Compound	Space group	Case	Method	Remark	Result	measured
Bi5Sb7	Cm	(010)-oriented surface, 6.6 Å thick layer	HSE06 hybrid DFT	-	calculated Eg^dir 0.734 eV	-
Hf3Au5	P4/mmm	(110)-oriented surface, 9.9 Å thick layer	r2SCAN+rVV10	-	work function φ 4.54 eV	-
SrTcO3	C2/m	In_Tc defect, 1-in-6 replacement	TM	doubtful: it includes the strain energy of another functional's geometry	substitution energy E_sub 2.55 eV	-
NbVMo2	Fm-3m	(110)-oriented surface, 8.8 Å thick layer	HISS+SOC	-	calculated band gap 0.00 eV	-
Ag2Au7Cu	Pm	-	DFT (PBEsol)	-	E_form -0.03 eV per atom	-
Cd5HgTe6	C2	(100)-oriented surface, 13.8 Å thick layer	r2SCAN meta-GGA	-	calculated band gap 1.37 eV	-
ordered Al0.5Ga1.5Te5	Cm	-	TM	doubtful: it includes the strain energy of another functional's geometry	E_form -0.25 eV per atom	-
ordered Mg0.2Hg0.8Te	R3m	(010)-oriented surface, 6.9 Å thick layer	r2SCAN meta-GGA	doubtful: the cell's symmetry or starting geometry may have kept it from a lower structure	calculated Eg^dir 1.250 eV	-
CoCu3Al5	I-4m2	-	r2SCAN meta-GGA	doubtful	elastic tensor component C44 41.61 GPa; ν (Hill average) 0.333; longitudinal sound speed in the polycrystalline material 5.828 km s⁻¹; S-wave velocity of the polycrystalline material 2.918 km s⁻¹; θD from elastic constants 392.1 K	-
La2HfZrPt2	Ibam	-	DFT (PBEsol)	-	V/N 24.9 Å³/atom	-
ordered Mg0.25Zn0.75S	Cm	(010)-oriented surface, 3.8 Å thick layer	HSE06 hybrid DFT	-	calculated Eg^dir 4.306 eV	Mg0.25Zn0.75S (alloy, P63mc): band gap = 3.95 eV (film, 300 K, optical transmission)
FeCo2	C2/m	-	DFT (PBEsol)	-	electronic density of states near the Fermi level (within about 0.2 eV) 0.918 states/eV per atom; near-EF spin polarization -66.67 %; maximum spin magnetic moment on a single atom 2.643 μB	-
ScRu2Bi	-	(110) film, about 9 Å thick, with Cu for the outermost Ru	DFT (PBEsol)	-	work function φ 4.06 eV	-
HfW2TiO8	Imm2	N_O defect (site 1 of 4), 3.12% N substitution	vdW-DF3-opt2	doubtful: the average over energy may be far from the value at the Fermi level itself, and can even change the other way	electronic density of states near the Fermi level (within about 0.4 eV) 0.409 states/eV per atom	-
Mg2Pt5Sb	Pbam	Mg_Sb^{0} defect, supercell of 32 atoms	r2SCAN+SOC	-	electronic density of states near the Fermi level (within about 0.4 eV) 0.260 states/eV per atom	-
GeGaSbSe	P3m1	2D sheet, 1L nanosheet	DFT-LDA	-	energy of cleavage 0.21 J/m^2	-
RhCo3	Pm-3m	(311) surface, 4.3 Å film	r2SCAN meta-GGA	-	surface energy σ 2.44 J/m^2	-
CdHgZn2Te4	Cm	-	r2SCAN+D3(BJ)-ATM	-	electron effective mass 0.08 mₑ	-
LiFeW2O8	C2/c	Ti_Fe defect, 1-in-4 replacement	PBEsol+DMFT	not the ground state	max. long-lived d moment (PM state) 4.706 μB; max. d-shell μ_inst 4.737 μB	-
HfPdNi	I4mm	(110) surface, 11.6 Å film	r2SCAN meta-GGA	-	work function φ 4.17 eV	-
Cs2NaAlF6	Fm-3m	Na_Al^{0} defect, pure-element reservoirs, 40-atom supercell	DFT (PBEsol)	-	formation energy E_f 10.72 eV	-
HfFe4Al8	I4/mmm	Pb_Al defect (12-fold site), 1-in-32 replacement	DFT (PBEsol)	-	electronic density of states near the Fermi level (within about 0.4 eV) 0.535 states/eV per atom; near-EF spin polarization -19.14 %; cell spin magnetic moment 18.31 μB; maximum spin magnetic moment on a single atom 1.318 μB	-
YCu3Al2	Cmcm	Y_Al^{0} defect, supercell of 24 atoms	r2SCAN meta-GGA	-	electronic density of states near the Fermi level (within about 0.4 eV) 0.420 states/eV per atom	-
NbTi3O8	C2/m	-	GFN1-xTB (tight binding)	-	electronic density of states near the Fermi level (within about 0.4 eV) 0.588 states/eV per atom	-
HfZrVS6	R3	-	DFT (PBEsol)	-	electronic density of states near the Fermi level (within about 0.2 eV) 0.527 states/eV per atom; near-EF spin polarization 96.76 %; maximum spin magnetic moment on a single atom 1.292 μB	-
MgHfRhGa	F-43m	H_i^{0} defect, supercell of 32 atoms	r2SCAN meta-GGA	-	maximum host-atom displacement 0.261 Å	-
Mg2PdO4	Cmmm	-	DFT (PBEsol)	-	calculated largest gap near EF 1.605 eV; calculated energy gap between occupied and unoccupied states 1.605 eV	-
Ir3Ni	P4/mmm	(110)-oriented surface, 7.6 Å thick layer	r2SCAN meta-GGA	-	work function φ 5.48 eV	-
LaPdSb2	P4/nmm	(100)-oriented surface, 4.5 Å thick layer	HSE06 hybrid DFT	-	electronic density of states near the Fermi level (within about 0.2 eV) 0.386 states/eV per atom	-
Pd4CuIn	C2/m	V_Cu^{0} defect, pure-element reservoirs, 36-atom supercell	HSE06 hybrid DFT	doubtful: it includes the strain energy of another functional's geometry	formation energy E_f 1.35 eV	-
NbW	Fd-3m	(111)-oriented surface, 14.8 Å thick layer	HISS	-	work function φ 3.60 eV	-
CrMn2C	Cmcm	V_Mn^{0} defect, pure-element reservoirs, 24-atom supercell	revTPSS	doubtful: it includes the strain energy of another functional's geometry	formation energy E_f 2.39 eV	-